Simulation summary

formula & symmetry & system & functional & remark & volume [Å³/atom] & experiment \\
\hline
PbGe3 & P-4m2 & -1% biaxial strain in the (110) plane & WC & - & 26.7 & - \\
hexagonal Cu6Pt3NiSc6 & P-6, hexagonal & at 1.5 GPa & PET-OMAD-S (machine-learned potential) & - & 16.1 & - \\
tetragonal Al5Rh4Ti & P4/mmm, tetragonal & -1.5% biaxial strain in the (001) plane & r²SCAN & - & 13.7 & - \\
triclinic C22H12N2O2S & P-1, triclinic & at 1 GPa & SevenNet-l3i5+D3(BJ) (machine-learned potential) & doubtful: it relaxed to a cell whose proportions differ from the given one's by over 8% & 8.6 & C22H12N2O2S (P-1) at ambient pressure: volume 10.21 Å³/atom (173 K, diffraction) \\
monoclinic NiAl & C2/m, monoclinic & - & SevenNet-0 (machine-learned potential) & - & 13.0 & NiAl (Pm-3m): volume 11.96 Å³/atom (diffraction) \\
orthorhombic Cu2Fe & Fmmm, orthorhombic & +0.75% biaxial strain in the (001) plane & MACE-MPA-0 (machine-learned potential) & not the ground state & 12.1 & - \\
cubic Au2Yb & Fd-3m, cubic & - & r²SCAN & - & 20.4 & Au2Yb (I4/mmm): volume 19.54 Å³/atom (diffraction) \\
Cr3WB4 & Pc & +1.2% biaxial strain in the (001) plane & PBEsol & - & 8.9 & - \\
triclinic AsF4 & P1, triclinic & - & r2SCAN+D3(BJ) & - & 13.6 & - \\
tetragonal In2GaPBi2 & I-4m2, tetragonal & - & r²SCAN & - & 31.8 & - \\
Cu3AsS4 & Pm & - & PET-OMAD-S (machine-learned potential) & - & 18.0 & Cu3AsS4 (Pmn21): volume 18.27 Å³/atom (diffraction) \\
Hg2Cd5S7 & I-4m2 & - & Stillinger-Weber (force field) & - & 24.9 & - \\
Ti3ZrO8 & P-42m & - & PBEsol & - & 10.0 & - \\
CuPtCo2O4 & P2/c & - & PBEsol & - & 9.9 & - \\
NiWSb2 & P63/mmc & - & HSE12s & - & 18.2 & - \\
trigonal PtCo2 & P-3m1, trigonal & +2% biaxial strain in the (0001) plane & PBEsol & - & 12.6 & - \\